HSE06+BSE gives Ca2SeF2 (P-3m1) a refractive index at 589 nm with excitons of 2.078.

HSE06+D3 gives C10H14MgN4O8 (P-1) (-1.5% biaxial strain in the (001) plane) a lattice constant a of 5.177 Å, a lattice constant b of 7.178 Å, a lattice constant c of 9.631 Å, a density of 1.696 g/cm³, a mean distance to the nearest neighbour of 1.140 Å and a shortest distance from H to its first shell of neighbours of 0.972 Å.

PET-MAD-S 1.6 (machine-learned potential) predicts that tungsten trioxide (WO₃) (R-3c, no. 167) has a volume of 13.3 Å³ per atom. Measurements on WO3 (P21/c) find a volume of 13.22 Å³/atom (diffraction).

r2SCAN gives Ag2 Mg1 S4 Sn1 (I-42m, no. 121) a volume of 23.8 Å³ per atom.

PBE predicts that B6 Cr2 Ni21 (Fm-3m, no. 225) has a net moment of 0.24 μB per atom.

PBEsol+DMFT predicts that Ba1 Ir1 O6 Rh1 (P312, no. 149) has a largest lasting moment of a d shell in the paramagnet of 0.049 μB, a largest instantaneous moment of a d shell of 1.281 μB and a mass enhancement of the quasiparticles of 1.011.

LDA predicts that Co3 V1 (P6₃/mmc, no. 194) ((0001)-plane biaxial strain: +3%) has a calculated band gap of 0.00 eV.

r2SCAN predicts that Mo1 Zr8 (I4/mmm, no. 139) (remark: without LO-TO splitting) has a top optical phonon of 184 cm⁻¹.